Computed values

- ordered In$_{0.5}$Ga$_{0.5}$S$_{0.5}$Te$_{0.5}$ (space group R3m), isolated sheet, 3 layers thick: r²SCAN+D3(BJ)-ATM+SOC conduction-band effective mass 0.20 m_e
- ordered Rb$_{0.5}$K$_{2.5}$As (space group P3m1): GW (G0W0@r²SCAN) computed bandgap energy 0.69 eV
- Al$_{7}$P$_{3}$As$_{4}$ (space group P1), Sb$_{As}$ (site 4 of 4), site fraction 1/8: r2SCAN meta-GGA substitutional energy 1.09 eV
- molybdenum tribromide (MoBr$_{3}$) (space group Pmmn), S$_{Br}$ (site 1 of 4), site fraction 1/24: r²SCAN+rVV10 net μ$_{spin}$ per cell 1 μB, largest on-site spin moment 2.025 μB
- Ta3Al2 (space group P4/mbm), (100) surface, 13.8 Å film: HISS+SOC computed bandgap energy 0.00 eV
- Sc$_{2}$ZnAl$_{3}$ (space group P6$_{3}$/mmc), (10-10) surface plane, 9.2 Å thin film: SG4 (remark: doubtful: it includes the strain energy of another functional's geometry) surface formation energy 1.56 J/m²
- Pt$_{2}$Cu (space group I4$_{1}$/amd): DFT (PBEsol) mean atomic volume 15.9 Å3/atom
- Ni$_{7}$GaP$_{2}$ (space group I4/mmm): optPBE-vdW (remark: doubtful: it includes the strain energy of another functional's geometry) formation energy -0.40 eV/atom
- Ti2Sn (space group Cmcm), (001) surface, 6.6 Å film: HSE06 hybrid DFT DOS near E$_{F}$ (about ±0.2 eV) 1.001 states/eV per atom
- monocalcium aluminate (CaAl$_{2}$O$_{4}$) (space group P2$_{1}$/m), Ni$_{Ca}$, site fraction 1/4: DFT (PBEsol) net μ$_{spin}$ per cell 2 μB, largest on-site spin moment 1.500 μB
- Ta$_{2}$Co$_{3}$Al$_{3}$ (space group P-4m2): PBEsol+DMFT max. long-lived d moment (PM state) 0.489 μB, largest equal-time local magnetic moment of any d shell 1.514 μB
- CuAu$_{3}$InSb (space group R3m): PET-MAD-S 1.6 (machine-learned potential) formation energy 0.05 eV/atom
- Hf$_{2}$CrRh (space group P4/mmm), neutral V$_{Hf}$, 32-atom supercell, referenced to the pure elements: PET-OMat-S (machine-learned potential) formation energy E$_{f}$ 3.36 eV
- δ′-Ti2N (space group I41/amd), Al substituting for Ti, 1 in 20: r²SCAN+D3(BJ) substitutional energy 1.61 eV
- ordered Hf$_{0.5}$Zr$_{0.5}$VSe$_{4}$ (space group C2/m), isolated sheet, 2 layers thick: DFT-LDA DOS near E$_{F}$ (about ±0.2 eV) 0.589 states/eV per atom, spin polarisation of the electronic states near the Fermi level 77.05 %, largest on-site spin moment 1.067 μB
- CsKO8BrCl (space group R3m): r2SCAN meta-GGA Debye temperature Θ$_{D}$ from the average sound velocity 191.0 K
- GaAl$_{2}$As$_{3}$ (space group Pmn2$_{1}$), (100) surface plane, 10.0 Å thin film: HISS ionization potential 5.94 eV
- Sr$_{3}$Cu$_{4}$Al$_{2}$ (space group C2/m), Ba$_{Sr}$ (15-fold site), site fraction 1/9: DFT (PBEsol) DOS near E$_{F}$ (about ±0.4 eV) 0.519 states/eV per atom
- IGZO (InGaZnO$_{4}$) (space group R3m), Rh$_{In}$, site fraction 1/4: DD-r²SCANH computed widest band gap in the vicinity of the Fermi level 3.423 eV, computed electronic gap between occupied and empty levels 3.423 eV [expt.: undoped InGaZnO4 (R-3m): band gap = 3.27 eV (powder, optical gap)]
- PbCdOCl2 (space group P21/c), (010) surface, 12.1 Å film: HSE06 hybrid DFT EA 3.28 eV
- Cu$_{2}$SiTe$_{3}$ (space group Cc), (010) surface plane, 18.7 Å thin film: HSE06 hybrid DFT EA 4.94 eV
- chalcopyrite zinc silicon arsenide (space group I-42d), In$_{Zn}$, site fraction 1/8: HSE06 hybrid DFT (remark: doubtful: it includes the strain energy of another functional's geometry) substitutional energy 1.55 eV
- ordered In$_{0.25}$Ga$_{0.75}$Se$_{0.75}$S$_{0.25}$, Fe$_{Ga}$ (next to 1 In, 1 S and 2 Se) in a sheet, site fraction 1/12: optPBE-vdW (remark: doubtful: it includes the strain energy of another functional's geometry) substitutional energy 1.62 eV
- Nb5Pt3O (space group P63/mcm), neutral Pt-on-Nb antisite (8-fold site), 36-atom cell, from the pure elements: DFT (PBEsol) (remark: doubtful) formation energy E$_{f}$ 0.46 eV
- Ni$_{2}$SnSb (space group Pmmn): HSE06 hybrid DFT (remark: doubtful: it includes the strain energy of another functional's geometry) formation energy -0.33 eV/atom
- CoAu$_{2}$CuSn$_{4}$ (space group P2/m), Pt$_{Cu}$, site fraction 1/4: r2SCAN meta-GGA DOS near E$_{F}$ (about ±0.4 eV) 0.452 states/eV per atom
- Sc$_{5}$SiS$_{5}$ (space group C2/m): MACE-MPA-0 (machine-learned potential) shear modulus (VRH average) 52.19 GPa, Hill-averaged Young's modulus 126.1 GPa, frequency of the highest optical mode at Γ in the computed cell 352.8 cm⁻¹, VRH Poisson's ratio 0.208, longitudinal acoustic velocity (polycrystalline average) 6.690 km s⁻¹, isotropic aggregate V$_{S}$ 4.061 km s⁻¹
- CaPS$_{3}$, isolated sheet: DFT (PBEsol) EA 4.33 eV
- Co$_{4}$NiCu$_{2}$ (space group R3m), (11-20) surface plane, 6.1 Å thin film: r2SCAN meta-GGA surface formation energy 2.30 J/m²
- InNiO$_{3}$ (space group Pnma): r2SCAN meta-GGA length of lattice vector a 5.299 angstrom, length of lattice vector b 7.468 angstrom, cell length c 5.081 angstrom, mass density 7.317 g/cm^3, mean distance to the closest neighbouring atom 1.977 angstrom, separation of the closest pair of atoms 1.925 angstrom
- MgCdZn2Si2O8 (space group Pm): DFT (PBEsol) mean clamped-ion dielectric constant 4.131, direction-averaged n(0) 2.032
- MoRu$_{2}$, (0001)-oriented slab, with a thickness of about 13 Å: DFT-LDA DOS near E$_{F}$ (about ±0.2 eV) 0.992 states/eV per atom